Benchmark for Ta3O8 (Pmma)

Volume. Calculations give 13.44 Å³/atom with DFT (r2SCAN), 13.83 Å³/atom with SevenNet-l3i5 (machine-learned potential), 13.39 Å³/atom with hybrid DFT (HSE06), 13.34 Å³/atom with r²SCANh, 13.42 Å³/atom with DFT (PBEsol) and 13.17 Å³/atom with HSEsol. In the lab it is 13.02 Å³/atom (diffraction).